Computed values

the Si3CGe2 (11-20) surface (P3m1, no. 156) (t_film = 5.4 Å) was studied in PBEsol, where its surface energy γ equals 0.8 J/m². Within PBE, a (111) slab of Al3Ag intermetallic (Pm-3m, no. 221) (t_film = 11.6 Å) is found to have an electronic DOS in a window of about ±0.2 eV centered on the Fermi energy of 0.427 states/eV per atom. A neutral oxygen self-interstitial in α-cristobalite SiO2 (P4_12_12, no. 92) (in the silicon-rich limit, using a cell of 24 atoms) was studied in PBE (remark: doubtful: it includes the strain energy of another functional's geometry), where its energy of formation equals 6.2 eV. Within r²SCAN+D3(BJ), a sheet of InGaSSe (Cm) (1 layer) is found to have a mean nearest-neighbour distance of 2.444 Å, a height difference Δz between the highest and lowest atoms of 5.171 Å, a unit-cell parameter a of 3.788 Å and a unit cell dimension b of 19.75 Å. A neutral manganese-site vacancy in cubic MnZrF6 (32-atom supercell) was studied in optB88-vdW, where its net spin magnetic moment per cell equals 13 μB and its largest single-site spin moment (m_max) equals 3.971 μB. Within SevenNet-0 (machine-learned potential), SrLa2S2Se2 (Cc) is found to have a formation energy per atom of -2.1 eV atom⁻¹. HgSbS3 (P-1, no. 2) was studied in HSE06@PBE, where its calculated band-gap energy equals 1.6 eV. A neutral N vacancy (next to 6 Hf) in HfZrN2 (P-3m1) (32-atom cell) was studied in LAK, where its electronic DOS in a window of about ±0.4 eV centered on the Fermi energy equals 0.288 states/eV per atom. Within PBE, the TiHfCN (11-20) surface (R3m, no. 160) (t_film = 7.8 Å) is found to have a work function of 3.3 eV. Within r2SCAN, the SnGeO4 (010) surface (P2_1/c, no. 14) (t_film = 9.4 Å) is found to have an E_vac − E_CBM of 6.4 eV. Within PET-OMat-S (machine-learned potential), hafnium titanium vanadium oxide (Hf2TiVO8) (P-1, no. 2) is found to have a polycrystalline transverse sound velocity of 3.810 km s⁻¹ and a Debye temperature from elastic constants of 559.2 K. Within PBE, the AlPO4 (001) surface (P2_1, no. 4) (t_film = 4.5 Å) is found to have a mean nearest-neighbour distance of 1.577 Å, a distance between the top and bottom atomic planes of the slab of 2.415 Å and a separation of the closest pair of atoms of 1.533 Å. As substituting for Ge (site 2 of 4) in Si8CGe7 (Amm2) (7.14% As) was studied in r2SCAN, where its unit-cell parameter a equals 3.853 Å, its unit cell dimension b equals 15.21 Å, its unit-cell edge length c equals 10.70 Å, its average bond length at the dopant site (4 nearest neighbors) equals 2.405 Å and its atomic volume change ΔΩ/Ω0 equals -0.213 %. Nitrogen at the oxygen position (next to 2 Nb and 1 Ru) in ruthenium niobium oxide (RuNbO4) (Cmmm, no. 65) (1 of 16 replaced) was studied in PBEsol, where its unit-cell parameter a equals 6.501 Å, its unit cell dimension b equals 6.594 Å, its unit-cell edge length c equals 3.094 Å, its average bond length at the dopant site (3 nearest neighbors) equals 1.948 Å and its atomic volume change ΔΩ/Ω0 equals 0.154 %. the Hf (110) surface (Fm-3m, no. 225) (t_film = 18.7 Å) was studied in PBE (remark: doubtful: it includes the strain energy of another functional's geometry), where its surface energy γ equals 1.9 J/m². A (11-20) slab of magnesium cadmium oxide (MgCd2O3) (P3m1, no. 156) (t_film = 5.1 Å) was studied in MACE-MPA-0 (machine-learned potential), where its surface energy γ equals 0.8 J/m². the L10 AuCu (110) surface (t_film = 4.0 Å) was studied in PBEsol, where its mean nearest-neighbour distance equals 2.614 Å, its distance between the top and bottom atomic planes of the slab equals 2.113 Å and its separation of the closest pair of atoms equals 2.614 Å. The (110) surface of rock-salt SnSe (Fm-3m) (19.2 Å film) was studied in r2SCAN (remark: doubtful: it includes the strain energy of another functional's geometry), where its surface energy γ equals 0.3 J/m². In the lab, CoC2N2S2 (C2/m) shows an ordered moment of 3.018 μB (for Co, 1.5 K, powder neutron diffraction). CoC2N2S2 (C2/m, no. 12) was studied in LDA, where its largest single-site spin moment (m_max) equals 0.759 μB. Within LDA, the PtNiGeSi (010) surface (Pmc2_1, no. 26) (t_film = 11.8 Å) is found to have a surface energy γ of 2.2 J/m². Within optB88-vdW, arsenic at the sulfur position in a sheet of PtSSe (25% As doping) is found to have an electronic DOS in a window of about ±0.4 eV centered on the Fermi energy of 0.428 states/eV per atom. IrCoGeSi (P2_1, no. 4) was studied in r2SCAN, where its formation energy per atom equals -0.3 eV atom⁻¹. Within PBE, calcium silicide (CaSi4) (Fmmm, no. 69) is found to have a cell volume per atom of 19 Å³/atom. palladium nickel gallium arsenide (PdNiGaAs) (Pmn2_1, no. 31) was studied in r2SCAN, where its formation energy per atom equals -0.4 eV atom⁻¹. Within PBEsol, a (100) slab of magnesium copper oxide (MgCuO2) (Pmn2_1, no. 31) (t_film = 6.6 Å) is found to have an E_vac − E_VBM of 5.7 eV. In experiments on Al0.40Ga0.60As (alloy, F-43m), the band gap is 1.92 eV (film, 296 K, band-edge photoluminescence peak energy, composition by AES). Within HSE06@PBE, Ga3Al2As5 (Cm) is found to have a calculated band-gap energy of 1.7 eV. ZnSiS3 (Cc, no. 9) was studied in PBEsol (remark: without LO-TO splitting), where its maximum zone-center phonon frequency (no LO-TO splitting) equals 597 cm^-1. Within PBE, neutral hydrogen at an interstitial site in aluminum gallium phosphide (AlGaP2) (P-4m2, no. 115) (32-atom supercell) (remark: doubtful: the moment doesn't fit the electron count, so bands are partly filled on this k-mesh) is found to have a net spin magnetic moment per cell of 0.852 μB and a largest single-site spin moment (m_max) of 0.128 μB. Within r2SCAN, a neutral Kr interstitial in Sn2Si3C4Ge (Cm) (30-atom cell) is found to have an electronic DOS in a window of about ±0.4 eV centered on the Fermi energy of 0.105 states/eV per atom. bismuth antimonide (BiSb) (R3m, no. 160) was studied in PET-OMAD-S (machine-learned potential), where its cell volume per atom equals 32 Å³/atom. Within PBE+D3(BJ), a free-standing 2D crystal of indium gallium sulfide (InGaS2) (R3m, no. 160) (4 layers thick) is found to have a mean nearest-neighbour distance of 2.445 Å, a height difference Δz between the highest and lowest atoms of 28.66 Å and an average interlayer spacing of 7.908 Å. A neutral S vacancy (site 3 of 3) in Zr2Sn2S5Se3 (Cm) (24-atom cell, from the pure elements) was studied in SevenNet-0+D3(BJ) (machine-learned potential), where its energy of formation equals 1.6 eV.